Calculated properties

Mg2Ga2O5 in R3m was studied in SevenNet-l3i5 (machine-learned potential), where its elastic stiffness c44 equals 47.45 GPa, its ν_H equals 0.363, its polycrystalline longitudinal sound velocity equals 6.870 km s⁻¹, its transverse elastic wave velocity in the polycrystal equals 3.188 km s⁻¹ and its θ_D from the mean sound velocity equals 476.6 K.
Within OFR2, SiSe2 in I-42d (on the lattice of SiS2) is found to have a computed electronic band gap of 1.58 eV. Measurements on unstrained SiSe2 (phase not stated) find a band gap of 2.4 eV.
Within LDA (VWN), tetragonal Ga2YLa in P4/mmm is found to have a density of states N(E) averaged over approximately E_F ± 0.2 eV of 0.582 states/eV per atom and an average band velocity magnitude at E_F of 3.928 10⁵ m/s.
Within PBEsol, FeO in Cmc21 (on the lattice of CoO) is found to have a density of states N(E) averaged over approximately E_F ± 0.4 eV of 1.082 states/eV per atom, a highest Gamma-point phonon wavenumber of the calculated cell of 420.1 1/cm and a highest spin magnetic moment among all atomic sites of 3.299 μ_B. Measurements on FeO (Fm-3m) find an ordered moment of 4.03 μB (for Fe, for the composition Fe₀.₉₉O, at 8 K, by neutron diffraction, on a powder).
tetragonal Mn2NbHf in P4/mmm was studied in PBEsol+DMFT, where its long-time d-shell moment in the paramagnet (maximum over sites) equals 0.330 μ_B, its largest instantaneous d-electron local moment equals 1.899 μ_B and its quasi-particle mass in units of the bare band mass equals 1.399.
tetragonal ordered Sc0.5Al0.5N in I41/amd (-3% equibiaxial strain in (110)) was studied in mBEEF, where its strain energy equals 33.34 meV per atom and its average in-plane stress (tensile positive) equals -18.61 GPa.
orthorhombic BaSi6N8O in Imm2 was studied in HSE06, where its computed minimum direct energy gap equals 5.720 eV.
Within EAM (force field), tetragonal Cu3Ti2Mg in P4/mmm (remark: doubtful: it relaxed to a cell whose proportions differ from the given one's by over 8%) is found to have a cell volume per atom of 15.9 Å³ per atom.
α-bismuth ferrite (uniaxial strain ∥ [0001]: -0.5%) was studied in HSE06, where its computed minimum direct energy gap equals 3.541 eV and its highest spin magnetic moment among all atomic sites equals 4.064 μ_B. As measured, unstrained BiFeO3 (perovskite, R3c) has an ordered moment of 3.7 μB (for Fe, neutron diffraction).
Within r2SCAN, InGa5Bi6 in P3m1 (-2% biaxial strain in the (0001) plane) is found to have an average in-plane stress (tensile positive) of -1.709 GPa.
rhombohedral GeSbTe3 in R3m was studied in HSE06, where its density of states N(E) averaged over approximately E_F ± 0.2 eV equals 0.619 states/eV per atom.
Within optPBE-vdW, beta-beryllium oxide (+1.5% equibiaxial strain in (110)) is found to have a cell volume per atom of 7.5 Å³ per atom. In the lab, unstrained BeO (P42/mnm) shows a volume of 6.97 Å³/atom (diffraction).